Crystal & Space group & Case & experiment & Functional & Remark & Calculated Eg (direct) [eV] \\
\hline
TiO2-II & Pbcn & (100) surface, 6.9 Å film & bulk TiO2 (anatase, I41/amd): smallest direct gap = 3.5 eV & HSE03 & - & 3.727 \\
SnGeSTe(11-20) surface & R3m, #160 & 4.1 Å thick film & - & HSE06@PBE & - & 1.861 \\
CdSn3O4 & Amm2 & sheet, 1 layer & - & LDA & - & 1.754 \\
GeSi2N4(010) surface & P2_1/m, #11 & 7.4 Å thick film & - & PBE0@PBE & - & 3.106 \\
1T-HfSe2 & - & 2D sheet, 1 monolayer & bulk HfSe2 (1T, P-3m1): smallest direct gap = 2.02 eV (reflectivity) & revPBE & - & 1.589 \\
GeTe & - & (11-20)-oriented slab, thickness of about 10 Å, with substitution of the outermost Ge by Sn & - & PBEsol & doubtful: the gap is so narrow that the bands may be crossed or inverted & 0.302 \\
TiGeO4(010) surface & Cmmm, #65 & 16.3 Å thick film & - & vdW-DF-cx & - & 1.084 \\
TaNO & C2/m & (100) surface, 12.4 Å film & bulk TaNO (C2/m): smallest direct gap = 2.59 eV (powder, optical) & RPBE & - & 2.321 \\